First-principles data

With r2SCAN, we obtain for Ta2ReTc [Fm-3m] a calculated band gap of 0.00 eV. With r2SCANh, we obtain for PbMg7Cd4Zn4S16 [I-4] a calculated band gap of 1.99 eV. Calculations on wurtz-stannite CdCu2SiSe4 with HSE06 yield a calculated band gap of 1.58 eV. Calculations on Sc7PdB24O48 [P1, no. 1] with HSE06 yield a calculated band gap of 2.57 eV. Calculations on the scandium indium telluride ScInTe3 [Cmc21, no. 36] with HSE06 yield a calculated band gap of 1.16 eV. Calculations on zinc blende BePo with HSE06 yield a calculated band gap of 2.20 eV. With r2SCAN, we obtain for NiCa2TeO6 [P21/c, no. 14] a calculated band gap of 2.43 eV. With G0W0 with spin-orbit coupling, we obtain for Ta3NbV4O20 [Pm] a calculated band gap of 3.83 eV. Calculations on the vanadium selenide VSe2 [P63/mmc, no. 194] with r2SCAN+rVV10 yield a calculated band gap of 0.00 eV. Calculations on the magnesium tungsten oxide Mg3WO6 [R3, no. 146] with HSE06 yield a calculated band gap of 4.85 eV. With HSE06, we obtain for the strontium gallium nitride Sr6GaN5 [P63/mcm, no. 193] a calculated band gap of 1.18 eV. Calculations on ThRhSb [F-43m] with DD-r2SCANH with spin-orbit coupling yield a calculated band gap of 1.11 eV. Calculations on Ag3Sn2Si3P6 [I-43m] with r2SCAN+rVV10 yield a calculated band gap of 0.33 eV. Calculations on zinc blende ZnSe (start: r²SCAN) with GW (G0W0 from r2SCAN) yield a calculated band gap of 2.81 eV. As measured, ZnSe (F-43m) has a band gap of 2.82 eV. Calculations on GeSe15O32 [Cm] with HSE06+D3 yield a calculated band gap of 4.24 eV. With r2SCANh, we obtain for the iron iridium oxide FeIrO4 [Cmmm, no. 65] a calculated band gap of 0.78 eV. Calculations on Zn4SeS3 [R3m] with G0W0 with spin-orbit coupling yield a calculated band gap of 2.99 eV. With HSE06, we obtain for Si2Se [Cmcm, no. 63] a calculated band gap of 0.56 eV. Calculations on the bismuth oxide Bi4O7 [P-1, no. 2] with DD-RSH-CAM with spin-orbit coupling yield a calculated band gap of 2.68 eV. Experiment gives Bi4O7 (P-1) a band gap of 1.82 eV (powder, UV-vis diffuse reflectance). With HSE06, we obtain for the yttrium molybdenum nitride YMoN3 [C2/c, no. 15] a calculated band gap of 3.04 eV. With HSE06, we obtain for the lanthanum copper sulfide LaCuS3 [P21, no. 4] a calculated band gap of 2.21 eV. Calculations on Mg3Al14O24 [Cm] with HSE06 yield a calculated band gap of 6.44 eV. With DD-RSH-CAM with spin-orbit coupling, we obtain for the barium indium oxide Ba3In2O6 [I4/mmm, no. 139] a calculated band gap of 3.10 eV. In the lab, it shows a band gap of 2.8 eV (tetragonal, powder). With r2SCAN, we obtain for Ba2Rh12Sb7 [P-6] a calculated band gap of 0.00 eV. With r2SCAN, we obtain for Mg15CaB144N16 [R3m, no. 160] a calculated band gap of 1.69 eV. Calculations on AgHg2InS4 [I-4] with HSE06 yield a calculated band gap of 0.90 eV. With HSE06+D3, we obtain for Mo7TeF48 [Im-3m, no. 229] a calculated band gap of 6.28 eV. Calculations on the strontium gallium oxide Sr2Ga6O11 [Pnnm, no. 58] with HSE06 yield a calculated band gap of 4.51 eV. Calculations on Ag2Tl2GeTe4 [Ibam, no. 72] with HSE06 yield a calculated band gap of 0.22 eV. Calculations on the bismuth copper sulfide Bi5Cu4S10 [C2/m, no. 12] with r2SCAN+rVV10 yield a calculated band gap of 0.00 eV. With HSE06, we obtain for the calcium cadmium oxide Ca2CdO3 [Cmcm, no. 63] a calculated band gap of 3.07 eV. With GW (G0W0 from HSE06), we obtain for luzonite-type In3GaAs4 [P-43m] (start: HSE06) a calculated band gap of 0.69 eV. As measured, In3GaAs4 (alloy, F-43m) has a band gap of 0.57 eV (13 K, photoluminescence).